Calculated properties

- Hf4AuCdC2 [P-6m2], on the lattice of Hf4AuZnC2: PBEsol density of states within about 0.2 eV of the Fermi level 0.515 states/eV per atom
- tetragonal caesium tetrafluoroargentate(III) [P4/mmm], same cell size and shape as CsCuF4: LDA density of states within about 0.2 eV of the Fermi level 0.194 states/eV per atom
- orthorhombic CuMoTi6 [Pmmm]: r2SCAN+SOC density of states within about 0.2 eV of the Fermi level 1.242 states/eV per atom
- monoclinic SnY4SbS2 [P2/m], -1.6% equibiaxial strain in (010): HSE06 density of states within about 0.2 eV of the Fermi level 0.253 states/eV per atom, energy relative to the unstrained cell 5.615 meV/atom, mean in-plane stress, positive in tension -2.287 GPa
- tetragonal AlZn7Eu2 [P-4m2]: HSE06 (remark: doubtful) density of states within about 0.2 eV of the Fermi level 0.469 states/eV per atom, spin polarisation near the Fermi level -1.44 %
- hexagonal palladium monogermanide [P63/mmc]: AM05 density of states within about 0.2 eV of the Fermi level 0.409 states/eV per atom, mean Fermi velocity 8.153 10⁵ m/s
- hexagonal ZrHfSiP [P-6m2]: rSCAN density of states within about 0.2 eV of the Fermi level 0.596 states/eV per atom
- tetragonal NiAg8 [I4/mmm], +3% (001) biaxial strain, out-of-plane dimension fixed: r2SCAN (remark: doubtful) density of states within about 0.2 eV of the Fermi level 0.328 states/eV per atom
- tetragonal Al4PtGd2Si2 [I4/mmm]: r2SCAN density of states within about 0.2 eV of the Fermi level 0.350 states/eV per atom, spin polarisation near the Fermi level -7.11 %, largest spin moment on one atom 6.846 μB
- tetragonal ordered Ag2Ga2.5Al0.5 [P4/mmm]: MS-B86bl (remark: doubtful) density of states within about 0.2 eV of the Fermi level 0.291 states/eV per atom
- CaCr2In4 [I4/mmm]: optB86b-vdW+SOC (remark: not the ground state) density of states within about 0.2 eV of the Fermi level 0.600 states/eV per atom, largest spin moment on one atom 3.516 μB, largest orbital moment on one atom, in size 0.017 μB
- orthorhombic Sn2IrMg [Cmcm], +1.5% [001] uniaxial strain: PBEsol density of states within about 0.2 eV of the Fermi level 0.284 states/eV per atom, energy relative to the unstrained cell 1.659 meV/atom, uniaxial stress, positive in tension 1.856 GPa
- tetragonal Sn5AuCo4 [P4/mmm], same cell size and shape as Co4AuGa5: PBEsol density of states within about 0.2 eV of the Fermi level 0.648 states/eV per atom, spin polarisation near the Fermi level -15.32 %, largest spin moment on one atom 0.190 μB
- tetragonal Cu4Ti3 [I4/mmm]: r2SCAN density of states within about 0.2 eV of the Fermi level 0.381 states/eV per atom, spin polarisation near the Fermi level -8.62 %, largest spin moment on one atom 0.397 μB [lab value: ordered moment = 0.17 μB (single crystal, for Ti, 5 K, single-crystal neutron diffraction)]
- Hg2Y3 [P4/mmm], at 6 GPa: r2SCAN density of states within about 0.2 eV of the Fermi level 0.937 states/eV per atom
- trigonal CoFe5Mn2 [P3m1]: r2SCAN (remark: doubtful: a missing or small moment may come from starting with too little spin, or none) density of states within about 0.2 eV of the Fermi level 1.221 states/eV per atom
- tetragonal manganese monoboride [I41/amd]: optPBE-vdW density of states within about 0.2 eV of the Fermi level 0.690 states/eV per atom, spin polarisation near the Fermi level 21.17 %, largest spin moment on one atom 1.758 μB
- orthorhombic Cd3SnSeTe3 [Amm2]: PBEsol+D3 density of states within about 0.2 eV of the Fermi level 0.137 states/eV per atom
- tetragonal Cu4Al3 [I4/mmm], same cell size and shape as Ti3Cu4: PBEsol density of states within about 0.2 eV of the Fermi level 0.190 states/eV per atom
- tetragonal PdRhLaSbAs [P4/nmm]: r2SCAN density of states within about 0.2 eV of the Fermi level 0.406 states/eV per atom
- tetragonal Al4Fe5Mn [P4/mmm]: HISS (remark: doubtful: it relaxed to a cell whose proportions differ from the given one's by over 8%) density of states within about 0.2 eV of the Fermi level 0.187 states/eV per atom, spin polarisation near the Fermi level -5.70 %, largest spin moment on one atom 4.164 μB
- orthorhombic Ag4TiMg [Cmmm], +1.5% [100] uniaxial strain: vdW-DF-cx density of states within about 0.2 eV of the Fermi level 0.501 states/eV per atom
- tetragonal SnGaPt2Ca [P4/nmm]: PBEsol density of states within about 0.2 eV of the Fermi level 0.551 states/eV per atom
- rhombohedral ordered Al0.5Ga0.5 [R-3m], -1.5% (0001) biaxial strain, out-of-plane dimension fixed: r2SCAN density of states within about 0.2 eV of the Fermi level 0.364 states/eV per atom, mean Fermi velocity 15.03 10⁵ m/s, energy relative to the unstrained cell 4.225 meV/atom, mean in-plane stress, positive in tension -2.830 GPa